Eu1 H8 Pu2 (space group Immm)
functional: DFT-r2SCAN
volume: 10.5 Å³/atom

Co1 Ga2 I8 (space group C2/m)
functional: r²SCAN+U+rVV10
volume: 38.0 Å³/atom

F12 Na5 V3 (space group P-62m)
functional: r²SCAN+U
volume: 12.2 Å³/atom

Ga1 Ge3 Hf1 Sc1 (space group Amm2)
functional: DFT-r2SCAN
volume: 17.9 Å³/atom

Fe19 Ge12 (space group C2)
functional: DFT-r2SCAN
volume: 13.3 Å³/atom

Ag2 Cl8 Na1 Te1 (space group P2/m)
functional: r²SCAN+rVV10
volume: 25.2 Å³/atom

Bi1 In3 Mg12 (space group P4/mmm)
functional: DFT-r2SCAN
volume: 22.6 Å³/atom

Au6 Mg1 Zn8 (space group R-3)
functional: DFT-r2SCAN
volume: 17.4 Å³/atom

Au2 Ga3 La1 (space group C2/m)
functional: DFT-r2SCAN
volume: 20.7 Å³/atom

Ag3InGa2 (space group Pmmn)
functional: DFT-r2SCAN
volume: 18.2 Å³/atom

Au1 Be1 Cs1 S2 (space group Cmme)
functional: r²SCAN+rVV10
volume: 23.6 Å³/atom

Na3 O5 Re1 (space group P3_121)
functional: DFT-r2SCAN
volume: 13.1 Å³/atom
measured: Na3 O5 Re1 (P31): volume = 13.39 Å³/atom (diffraction)

Au2 Si1 Y1 (space group Pnma)
functional: DFT-r2SCAN
volume: 19.0 Å³/atom

C9H15NO8 (space group P21)
functional: r²SCAN+rVV10
volume: 8.2 Å³/atom

Sn2 Ta1 Ti3 (space group P-3m1)
functional: DFT-r2SCAN
volume: 18.2 Å³/atom

Cu3 Ge4 Rh1 Y2 (space group P-4m2)
functional: DFT-r2SCAN
volume: 17.0 Å³/atom